Benchmark for Ba2Mn3(SeO3)6 (P21/c)

Volume. Experiment gives 15.05 Å³/atom (diffraction). Calculations give 15.27 Å³/atom with r2SCAN+U.